Simulation summary

Q: What does rigid-ion Morse (force field) give for β-Al2TiO5 (space group Cmcm) (+2% uniaxial strain along [001]) (remark: doubtful: it relaxed to a cell whose proportions differ from the given one's by over 8%)?
A: The volume is 10.3 Å³/atom.

Q: What does WC give for tetragonal Ca4S3Se (space group P4/mmm) (at 0.5 GPa)?
A: The volume is 23.0 Å³/atom.

Q: What does r2SCAN meta-GGA give for trigonal Zn6Te5O (space group P31m)?
A: The volume is 24.9 Å³/atom.

Q: What does HSE06 hybrid DFT give for LaScO2 (space group R-3m)?
A: The volume is 19.4 Å³/atom.

Task: estimate the r2SCAN meta-GGA result for rhombohedral Zn3Cd2Se4Te (space group R3m).
Answer: volume 26.2 Å³/atom

Task: estimate the SCAN+rVV10 result for CrB (space group Cmcm).
Answer: volume 8.2 Å³/atom
Experimentally, it has a volume of 8.50 Å³/atom (diffraction).

Q: What does AM05 give for orthorhombic TlK2Cl3 (space group Immm)?
A: The volume is 32.4 Å³/atom.

Task: estimate the DFT-LDA result for cubic In4P3Te (space group Pm-3m).
Answer: volume 22.1 Å³/atom

Task: estimate the r2SCAN meta-GGA result for P-AlTi3C (+1.5% uniaxial strain along [110]).
Answer: volume 14.6 Å³/atom

Task: estimate the r2SCAN meta-GGA result for orthorhombic Mg2Ba2SeS3 (space group Pmm2).
Answer: volume 26.3 Å³/atom

Task: estimate the r2SCAN meta-GGA result for TaMoAsP (space group Imm2).
Answer: volume 15.9 Å³/atom

Q: What does DFT (PBEsol) give for cubic ZrNH (space group F-43m)?
A: The volume is 10.3 Å³/atom.

Q: What does HSE06 hybrid DFT give for tetragonal AgCsI2 (space group P4/nmm)?
A: The volume is 44.2 Å³/atom.

Q: What does MACE-MPA-0 (machine-learned potential) give for orthorhombic CuRhZr4 (space group Cmmm)?
A: The volume is 19.4 Å³/atom.

Q: What does HSE06+D3(BJ) give for rhombohedral InAlRaBr6 (space group R3)?
A: The volume is 36.5 Å³/atom.

Q: What does DFT-LDA give for wurtzite cadmium(II) oxide (+3% biaxial strain in the (10-10) plane)?
A: The volume is 16.0 Å³/atom.
Experiment gives unstrained CdO (Fm-3m) a volume of 12.94 Å³/atom (diffraction).